Calculated properties

According to PBE+D3(BJ), alpha-tin monoxide (+0.5% biaxial strain in the (001) plane) (remark: without LO-TO splitting) has a highest optical phonon frequency at Γ of 441 cm^-1.
According to PET-OMAD-S+D3(BJ) (machine-learned potential), B5P2As2Sb (I-4m2) (remark: without LO-TO splitting) has a highest optical phonon frequency at Γ of 759 cm^-1.
According to MACE-MPA-0 (machine-learned potential), AgBa2Sb (Fm-3m, No. 225) (-1% biaxial strain in the (110) plane) (remark: without LO-TO splitting) has a highest optical phonon frequency at Γ of 95 cm^-1.
According to PBE, NiSn2Zn (P-3m1, No. 164) (-2% biaxial strain in the (0001) plane) (remark: without LO-TO splitting) has a highest optical phonon frequency at Γ of 205 cm^-1.
According to PBEsol, alpha-titanium (+2.4% biaxial strain in the (0001) plane) (remark: without LO-TO splitting) has a highest optical phonon frequency at Γ of 220 cm^-1.
At the PET-OMat-S (machine-learned potential) level, MnS2Zn (P-3m1, No. 164) (remark: not the ground state; without LO-TO splitting) shows a highest optical phonon frequency at Γ of 271 cm^-1.
According to PBE, ClCs2I5Sn (I4mm, No. 107) (remark: without LO-TO splitting) has a highest optical phonon frequency at Γ of 248 cm^-1.
According to MACE-MPA-0 (machine-learned potential), GeIrNiSi (Pm, No. 6) (remark: without LO-TO splitting) has a highest optical phonon frequency at Γ of 387 cm^-1.
At the PBEsol level, Al2As3Ga (Imm2, No. 44) (at 3 GPa) (remark: without LO-TO splitting) shows a highest optical phonon frequency at Γ of 373 cm^-1.
At the MACE-MPA-0 (machine-learned potential) level, Mn3Ag2Al5 (P4/mmm) (remark: without LO-TO splitting) shows a highest optical phonon frequency at Γ of 280 cm^-1.
At the PET-OMAD-S (machine-learned potential) level, CdHgS2 (P3m1) (-2.4% biaxial strain in the (10-10) plane) (remark: without LO-TO splitting) shows a highest optical phonon frequency at Γ of 299 cm^-1.
According to MACE-MPA-0 (machine-learned potential), AlFeLa2O6 (P4/mmm, No. 123) (remark: without LO-TO splitting) has a highest optical phonon frequency at Γ of 592 cm^-1.
At the LDA level, indium monosulfide (P-6m2, No. 187) (+3% biaxial strain in the (0001) plane) (remark: without LO-TO splitting) shows a highest optical phonon frequency at Γ of 278 cm^-1. In the lab, unstrained InS (Pnnm) shows a highest zone-centre phonon of 317.6 cm⁻¹ (single crystal, 300 K, Raman scattering).
According to PET-OMAD-S (machine-learned potential), AlNTa (P4/nmm, No. 129) (remark: without LO-TO splitting) has a highest optical phonon frequency at Γ of 664 cm^-1.
At the PBE level, H-lanthanum borate (P21/m, No. 11) (-1% uniaxial strain along [001]) (remark: without LO-TO splitting) shows a highest optical phonon frequency at Γ of 1232 cm^-1.
At the PET-OMAD-S (machine-learned potential) level, AgSScTe (Pmm2, No. 25) (remark: without LO-TO splitting) shows a highest optical phonon frequency at Γ of 310 cm^-1.
According to rev-vdW-DF2, GaIr3 (Pm-3m, No. 221) (remark: without LO-TO splitting) has a highest optical phonon frequency at Γ of 195 cm^-1.
At the RPBE level, half-Heusler AuScSn (+3% uniaxial strain along [001]) (remark: without LO-TO splitting) shows a highest optical phonon frequency at Γ of 190 cm^-1.
According to PET-OMAD-S+D3(BJ) (machine-learned potential), Br2CdI2Zn (Pmm2, No. 25) (remark: without LO-TO splitting) has a highest optical phonon frequency at Γ of 219 cm^-1.
At the LDA level, GeSSe (P3m1) (remark: without LO-TO splitting) shows a highest optical phonon frequency at Γ of 352 cm^-1.
At the MACE-MPA-0 (machine-learned potential) level, KF (Fm-3m) (+2.4% biaxial strain in the (001) plane) (remark: without LO-TO splitting) shows a highest optical phonon frequency at Γ of 182 cm^-1. Experimentally, unstrained KF (Fm-3m) has a highest zone-centre phonon of 185.8 cm⁻¹.
According to LDA, CuMgP (Pnma, No. 62) (+2% biaxial strain in the (100) plane) (remark: without LO-TO splitting) has a highest optical phonon frequency at Γ of 350 cm^-1.
At the r²SCAN level, 4H-germanium carbide (-1% biaxial strain in the (0001) plane) (remark: without LO-TO splitting) shows a highest optical phonon frequency at Γ of 792 cm^-1.
At the LDA level, FePt (Pm-3m, No. 221) (remark: not the ground state; without LO-TO splitting) shows a highest optical phonon frequency at Γ of 170 cm^-1.